crystal  space group  case  functional  remark  result  experiment
Mo₂WTa₂  #69  -  SCAN  -  density of states N(E) averaged over approximately E_F ± 0.2 eV 0.525 states/eV per atom  -
AlMn₃Pt₄  #229  -  optB88-vdW  not the ground state  V/N 15.0 A^3/atom  -
Zn₃Li₂Te₄  #215  -  PBE0@PBE  -  theoretical smallest valence-to-conduction band gap at the same k-point 2.994 eV  -
SnGe₂Si₃N₈  #6  +2% uniaxial deformation along [010]  PBE  -  first-shell Sn bond distance (max.) 2.026 Å; ⟨ε_⊥⟩ -0.339 %  -
TiZrBa₂O₆  #123  -0.75% uniaxial deformation along [110]  rigid-ion Morse (force field)  -  ΔE vs. the undeformed cell 0.607 meV per atom; longitudinal stress in uniaxial tension (+) or compression (−) -1.873 GPa  -
Zn₃Cd₂MgO₆  #8  -  PBEsol  -  formation energy -1.50 eV/atom  -
BiCuSCl₂  #63  +1% uniaxial deformation along [100]  PBE+D3(BJ)  -  electron band mass 0.42 mₑ  -
SbSe₃  #123  -  PET-OMAD-S (machine-learned potential)  -  bulk elastic modulus 75 GPa  -
BeBrCl  #46  -1% uniaxial deformation along [001]  HSE06@PBE  -  theoretical smallest valence-to-conduction band gap at the same k-point 7.054 eV  -
Pt₄S₃Se₅  #156  P3m1 site ordering, fraction of unlike pairs = 12%  rev-vdW-DF2  -  V/N 19.6 A^3/atom  -
westerveldite (FeAs)  -  -0.8% equibiaxial strain in (001)  PBEsol  -  V/N 12.8 A^3/atom  unstrained FeAs (Pnma): volume = 13.81 Å³/atom (diffraction)
Pt₃IrSi₄  #6  -2.4% equibiaxial strain in (010)  PET-MAD-S 1.6 (machine-learned potential)  -  V/N 14.5 A^3/atom  -